formula	symmetry	case	method	result	observed
Ti2V2C3	No. 12	-	GGA-PBEsol	theoretical density 5.25 g/cm³; ΔE vs. competing phases -11 meV per atom; DOS(EF) 0.39 per eV per atom	-
Y5NiS4	No. 12	-	r²SCAN	B0 85 GPa	-
Mg2CdTe3	No. 9	-	HSE	V/N 34.3 Å³ per atom	-
Ti10O13	C2/m	(205) surface	r²SCAN	specific surface energy 1.05 J/m^2	-
Sr2SiS4	No. 11	-	evGW0	calculated bandgap energy 5.03 eV	band gap 4.35 eV (monoclinic P21/m, powder, diffuse reflectance)
GeS3	P21/m	wavelength: 450	HSE	index of refraction at λ = 450 nm (HSE06) 3.24; double refraction at 450 nm calculated from HSE06 hybrid-functional bands 0.465	-
Ti5VRh6	No. 71	-	r²SCAN	average energy of a set of vacancies 1.72 eV	-
Cu3TaSe2S2	Cmm2	(110) surface	HSE06, as a correction to r2SCAN	depth of the HSE06 conduction band minimum below the vacuum level 2.47 eV; HSE06 ionisation potential (IP) for the lowest-energy facet 5.13 eV	-
Ta8N13	No. 25	spin polarization neglected	r²SCAN	V/N 13.0 Å³ per atom	-
Zn3In2Te6	No. 5	-	r2SCAN+rVV10	formation enthalpy -0.48 eV/atom	-
PtGe64	No. 166	Li interstitial	the study of a defect (r2SCAN, against HSE06's band edges)	mid-gap defect formation energy in the most favourable chemical-potential limit 0.90 eV; formation energy of the interstitial with the Fermi level at midgap, referenced to the pure element -0.16 eV	-
RhSb2 (rhodium diantimonide)	No. 14	-	r²SCAN	V/N 22.2 Å³ per atom	volume 21.58 Å³/atom (diffraction)